Q: What does r²SCAN, harmonic give for cubic NiSi₂ (nickel silicide) in No. 225?
A: The minimum optical phonon frequency at q = 0 (r2SCAN, imaginary given as negative) is 319 cm-1, the r2SCAN maximum zone-center phonon frequency without the nonanalytic correction is 338 cm-1, the minimum r2SCAN phonon frequency at cell-doubling zone-boundary points (negative if imaginary) is 108 cm-1, the r2SCAN most negative phonon frequency (0 if no imaginary modes) is 0 cm-1, the highest lattice vibrational frequency from the r2SCAN meta-GGA is 423 cm-1 and the average phonon frequency (r2SCAN) is 283 cm-1.

Task: estimate the r²SCAN, harmonic result for tetragonal Mn-Pd-Ga-Al compound Mn₃Pd₉Ga₃Al in No. 123.
Answer: minimum optical phonon frequency at q = 0 (r2SCAN, imaginary given as negative) 22 cm-1, r2SCAN maximum zone-center phonon frequency without the nonanalytic correction 299 cm-1, minimum r2SCAN phonon frequency at cell-doubling zone-boundary points (negative if imaginary) 24 cm-1, r2SCAN most negative phonon frequency (0 if no imaginary modes) 0 cm-1, highest lattice vibrational frequency from the r2SCAN meta-GGA 299 cm-1 and average phonon frequency (r2SCAN) 151 cm-1

Task: estimate the r²SCAN, harmonic result for tetragonal PtSnO₄ (platinum tin oxide) in No. 109.
Answer: minimum optical phonon frequency at q = 0 (r2SCAN, imaginary given as negative) 49 cm-1, r2SCAN maximum zone-center phonon frequency without the nonanalytic correction 787 cm-1, minimum r2SCAN phonon frequency at cell-doubling zone-boundary points (negative if imaginary) 79 cm-1, r2SCAN most negative phonon frequency (0 if no imaginary modes) 0 cm-1, highest lattice vibrational frequency from the r2SCAN meta-GGA 788 cm-1 and average phonon frequency (r2SCAN) 399 cm-1

Q: What does r²SCAN, harmonic give for tetragonal LiTlZnS₂ (lithium thallium zinc sulfide) in No. 119?
A: The minimum optical phonon frequency at q = 0 (r2SCAN, imaginary given as negative) is 17 cm-1, the r2SCAN maximum zone-center phonon frequency without the nonanalytic correction is 431 cm-1, the minimum r2SCAN phonon frequency at cell-doubling zone-boundary points (negative if imaginary) is -6 cm-1, the r2SCAN most negative phonon frequency (0 if no imaginary modes) is -6 cm-1 and the highest lattice vibrational frequency from the r2SCAN meta-GGA is 450 cm-1.

Task: estimate the r²SCAN, harmonic result for ScPt5Si in P4/mmm.
Answer: minimum optical phonon frequency at q = 0 (r2SCAN, imaginary given as negative) 81 cm-1, r2SCAN maximum zone-center phonon frequency without the nonanalytic correction 371 cm-1, minimum r2SCAN phonon frequency at cell-doubling zone-boundary points (negative if imaginary) 45 cm-1, r2SCAN most negative phonon frequency (0 if no imaginary modes) 0 cm-1, highest lattice vibrational frequency from the r2SCAN meta-GGA 371 cm-1 and average phonon frequency (r2SCAN) 167 cm-1

Task: estimate the r²SCAN, harmonic result for orthorhombic Ca-Ga-Al compound Ca₃Ga₃Al in No. 44.
Answer: minimum optical phonon frequency at q = 0 (r2SCAN, imaginary given as negative) 69 cm-1, r2SCAN maximum zone-center phonon frequency without the nonanalytic correction 327 cm-1, minimum r2SCAN phonon frequency at cell-doubling zone-boundary points (negative if imaginary) 29 cm-1, r2SCAN most negative phonon frequency (0 if no imaginary modes) 0 cm-1, highest lattice vibrational frequency from the r2SCAN meta-GGA 327 cm-1 and average phonon frequency (r2SCAN) 152 cm-1

Q: What does r²SCAN, harmonic give for cubic Co₇PdSi₁₆ (cobalt palladium silicide) in No. 225?
A: The minimum optical phonon frequency at q = 0 (r2SCAN, imaginary given as negative) is 101 cm-1, the r2SCAN maximum zone-center phonon frequency without the nonanalytic correction is 428 cm-1, the minimum r2SCAN phonon frequency at cell-doubling zone-boundary points (negative if imaginary) is 76 cm-1, the r2SCAN most negative phonon frequency (0 if no imaginary modes) is 0 cm-1, the highest lattice vibrational frequency from the r2SCAN meta-GGA is 428 cm-1 and the average phonon frequency (r2SCAN) is 289 cm-1.

Q: What does r²SCAN+rVV10, harmonic give for tetragonal AgHg₂AlSe₄ (silver mercury aluminum selenide) in No. 121?
A: The minimum optical phonon frequency at q = 0 (r2SCAN, imaginary given as negative) is 13 cm-1, the r2SCAN maximum zone-center phonon frequency without the nonanalytic correction is 349 cm-1, the minimum r2SCAN phonon frequency at cell-doubling zone-boundary points (negative if imaginary) is -3 cm-1 and the highest lattice vibrational frequency from the r2SCAN meta-GGA is 364 cm-1.

Task: estimate the r²SCAN, harmonic result for Zr3InN in Cmcm.
Answer: minimum optical phonon frequency at q = 0 (r2SCAN, imaginary given as negative) 94 cm-1, r2SCAN maximum zone-center phonon frequency without the nonanalytic correction 517 cm-1, minimum r2SCAN phonon frequency at cell-doubling zone-boundary points (negative if imaginary) 60 cm-1, r2SCAN most negative phonon frequency (0 if no imaginary modes) 0 cm-1, highest lattice vibrational frequency from the r2SCAN meta-GGA 517 cm-1 and average phonon frequency (r2SCAN) 221 cm-1

Task: estimate the r²SCAN, harmonic result for cubic In₂Ti₂O₇ (indium titanium oxide) in No. 227.
Answer: minimum optical phonon frequency at q = 0 (r2SCAN, imaginary given as negative) -101 cm-1, r2SCAN maximum zone-center phonon frequency without the nonanalytic correction 809 cm-1, minimum r2SCAN phonon frequency at cell-doubling zone-boundary points (negative if imaginary) -152 cm-1, r2SCAN most negative phonon frequency (0 if no imaginary modes) -152 cm-1 and highest lattice vibrational frequency from the r2SCAN meta-GGA 837 cm-1

Q: What does r²SCAN, harmonic give for 27R-SiC?
A: The minimum optical phonon frequency at q = 0 (r2SCAN, imaginary given as negative) is 103 cm-1, the r2SCAN maximum zone-center phonon frequency without the nonanalytic correction is 963 cm-1, the minimum r2SCAN phonon frequency at cell-doubling zone-boundary points (negative if imaginary) is 53 cm-1, the r2SCAN most negative phonon frequency (0 if no imaginary modes) is 0 cm-1, the highest lattice vibrational frequency from the r2SCAN meta-GGA is 978 cm-1 and the average phonon frequency (r2SCAN) is 602 cm-1.
In experiments on SiC (3-layer polytype, F-43m), the highest zone-centre phonon is 795 cm⁻¹ (Raman).

Q: What does r²SCAN, harmonic give for Fe6GaB2 in Immm?
A: The minimum optical phonon frequency at q = 0 (r2SCAN, imaginary given as negative) is 78 cm-1, the r2SCAN maximum zone-center phonon frequency without the nonanalytic correction is 819 cm-1, the minimum r2SCAN phonon frequency at cell-doubling zone-boundary points (negative if imaginary) is 63 cm-1, the r2SCAN most negative phonon frequency (0 if no imaginary modes) is 0 cm-1, the highest lattice vibrational frequency from the r2SCAN meta-GGA is 821 cm-1 and the average phonon frequency (r2SCAN) is 275 cm-1.

Q: What does r²SCAN+rVV10, harmonic give for trigonal Ga₂CrTe₄ (gallium chromium telluride) in No. 164?
A: The minimum optical phonon frequency at q = 0 (r2SCAN, imaginary given as negative) is 24 cm-1, the r2SCAN maximum zone-center phonon frequency without the nonanalytic correction is 229 cm-1, the minimum r2SCAN phonon frequency at cell-doubling zone-boundary points (negative if imaginary) is 14 cm-1, the r2SCAN most negative phonon frequency (0 if no imaginary modes) is 0 cm-1, the highest lattice vibrational frequency from the r2SCAN meta-GGA is 229 cm-1 and the average phonon frequency (r2SCAN) is 125 cm-1.

Q: What does r²SCAN, harmonic give for cubic Ti₃AuN (titanium gold nitride) in No. 221?
A: The minimum optical phonon frequency at q = 0 (r2SCAN, imaginary given as negative) is 135 cm-1, the r2SCAN maximum zone-center phonon frequency without the nonanalytic correction is 641 cm-1, the minimum r2SCAN phonon frequency at cell-doubling zone-boundary points (negative if imaginary) is 54 cm-1, the r2SCAN most negative phonon frequency (0 if no imaginary modes) is 0 cm-1, the highest lattice vibrational frequency from the r2SCAN meta-GGA is 641 cm-1 and the average phonon frequency (r2SCAN) is 268 cm-1.

Task: estimate the r²SCAN, harmonic result for Lu6WBi2 in P-62m.
Answer: minimum optical phonon frequency at q = 0 (r2SCAN, imaginary given as negative) 67 cm-1, r2SCAN maximum zone-center phonon frequency without the nonanalytic correction 171 cm-1, minimum r2SCAN phonon frequency at cell-doubling zone-boundary points (negative if imaginary) 35 cm-1, r2SCAN most negative phonon frequency (0 if no imaginary modes) 0 cm-1, highest lattice vibrational frequency from the r2SCAN meta-GGA 183 cm-1 and average phonon frequency (r2SCAN) 96 cm-1

Q: What does r²SCAN+rVV10, harmonic give for tetragonal La₆Sn₃O₂ (lanthanum tin oxide) in No. 139?
A: The minimum optical phonon frequency at q = 0 (r2SCAN, imaginary given as negative) is 42 cm-1, the r2SCAN maximum zone-center phonon frequency without the nonanalytic correction is 293 cm-1, the minimum r2SCAN phonon frequency at cell-doubling zone-boundary points (negative if imaginary) is 23 cm-1, the r2SCAN most negative phonon frequency (0 if no imaginary modes) is 0 cm-1, the highest lattice vibrational frequency from the r2SCAN meta-GGA is 328 cm-1 and the average phonon frequency (r2SCAN) is 133 cm-1.

Task: estimate the r²SCAN, harmonic result for cubic Ho-Ni-Bi compound HoNiBi in No. 216 (element: Ni).
Answer: minimum optical phonon frequency at q = 0 (r2SCAN, imaginary given as negative) 134 cm-1, r2SCAN maximum zone-center phonon frequency without the nonanalytic correction 168 cm-1, minimum r2SCAN phonon frequency at cell-doubling zone-boundary points (negative if imaginary) 67 cm-1, r2SCAN most negative phonon frequency (0 if no imaginary modes) 0 cm-1, highest lattice vibrational frequency from the r2SCAN meta-GGA 181 cm-1 and average phonon frequency (r2SCAN) 123 cm-1

Task: estimate the r²SCAN, harmonic result for monoclinic ZrNb₅C₆ (zirconium niobium carbide) in No. 12.
Answer: minimum optical phonon frequency at q = 0 (r2SCAN, imaginary given as negative) 105 cm-1, r2SCAN maximum zone-center phonon frequency without the nonanalytic correction 664 cm-1, minimum r2SCAN phonon frequency at cell-doubling zone-boundary points (negative if imaginary) 99 cm-1, r2SCAN most negative phonon frequency (0 if no imaginary modes) 0 cm-1, highest lattice vibrational frequency from the r2SCAN meta-GGA 664 cm-1 and average phonon frequency (r2SCAN) 375 cm-1

Q: What does r²SCAN+rVV10, harmonic give for monoclinic Ag₂HgGeTeSe₃ in No. 8?
A: The minimum optical phonon frequency at q = 0 (r2SCAN, imaginary given as negative) is 2 cm-1, the r2SCAN maximum zone-center phonon frequency without the nonanalytic correction is 271 cm-1, the minimum r2SCAN phonon frequency at cell-doubling zone-boundary points (negative if imaginary) is 2 cm-1, the r2SCAN most negative phonon frequency (0 if no imaginary modes) is 0 cm-1, the highest lattice vibrational frequency from the r2SCAN meta-GGA is 276 cm-1 and the average phonon frequency (r2SCAN) is 117 cm-1.

Task: estimate the r²SCAN, harmonic result for monoclinic Cd₂Ti₃O₈ (cadmium titanium oxide) in No. 12.
Answer: minimum optical phonon frequency at q = 0 (r2SCAN, imaginary given as negative) 72 cm-1, r2SCAN maximum zone-center phonon frequency without the nonanalytic correction 701 cm-1, minimum r2SCAN phonon frequency at cell-doubling zone-boundary points (negative if imaginary) 48 cm-1, r2SCAN most negative phonon frequency (0 if no imaginary modes) 0 cm-1, highest lattice vibrational frequency from the r2SCAN meta-GGA 734 cm-1 and average phonon frequency (r2SCAN) 351 cm-1